Calculated properties

Al2GaBN4 in P3m1, #156 was studied in GGA-PBE, where its hole mass (harmonic mean over directions) equals 0.781 m_e. GeSc4Te7 in P-3m1, #164 was studied in HSE03, where its theoretical smallest direct gap equals 1.684 eV. Within GGA-PBE, Si2GeO6 in C2, #5 (ε_biax = +1.6% in the (010) plane, all other strains zero) is found to have an energy relative to the unstrained cell of 2.256 meV/atom and a mean in-plane stress, positive in tension of 1.616 GPa. spinel CdY2Se4 in Fd-3m, #227 was studied in GGA-PBE, where its volume equals 29.4 Å³/atom. Zn2Fe4K2O7 in P42/mnm, #136 was studied in r²SCAN, where its largest spin moment on one atom equals 3.530 μB. Within GGA-PBEsol, chromium ferrite (Fe2CrO4) in Imma, #74 is found to have a net moment of 0.32 μB/atom. Experimentally, Fe2CrO4 (Fd-3m) has a saturation moment per atom of 0.286 μB. Within non-SCC DFTB (tight binding), orthorhombic tridymite (silicon(IV) oxide) in C2221, #20 (uniaxial strain ε = -0.5% along [100]) is found to have a volume of 13.8 Å³/atom. Experiment gives unstrained SiO2 (C2221) a volume of 15.08 Å³/atom (diffraction). Within LAK, TiHf4Si5 in Immm, #71 (remark: doubtful: it includes the strain energy of another functional's geometry) is found to have an energy of formation of -0.46 eV/atom. Within LDA, a nanosheet of ZrPI (under an in-plane biaxial strain of +1%) is found to have a theoretical band gap of 1.62 eV. Within PET-MAD-S 1.6 (machine-learned potential), SnHf3O8 in P2/m, #10 (P = 3 GPa) is found to have a volume of 12.3 Å³/atom. Within GGA-PBE, zinc orthosilicate (Zn2SiO4) in I-42d, #122 (biaxially strained by -3% in the (001) plane) is found to have a lattice constant a of 6.909 Å, a lattice constant c of 6.779 Å, a density of 4.575 g/cm³, a mean distance to the nearest neighbour of 1.745 Å, a shortest distance from O to its first shell of neighbours of 1.652 Å and a longest distance from O to its first shell of neighbours of 1.652 Å. Experimentally, unstrained Zn2SiO4 (I-42d) has a = 7.007, c = 6.464 Å (diffraction structure refinement). Experimentally, unstrained Zn2SiO4 (rhombohedral, R-3) has a density of 4.2 g/cm³. GaInN2 in Cm, #8 (uniaxial strain ε = +0.8% along [100]) was studied in GLLB-SC, where its mean electron mass equals 0.09 m_e. In4SeS3 in Pm, #6 was studied in GGA-PBEsol, where its theoretical smallest direct gap equals 1.333 eV. tetragonal perovskite barium metatitanate (biaxially strained by +1.6% in the (110) plane) was studied in rigid-ion Morse (force field) (remark: doubtful), where its energy relative to the unstrained cell equals 6.917 meV/atom and its mean in-plane stress, positive in tension equals 5.244 GPa. PtCuAl4 in Cmmm was studied in revPBE, where its density of states within about 0.2 eV of the Fermi level equals 0.330 states/eV per atom. Within GGA-PBE, Al2AsSb in P-4m2 (+1% uniaxial strain along [110]) is found to have a lowest optical phonon at the zone centre (negative if imaginary) of 80.83 cm⁻¹.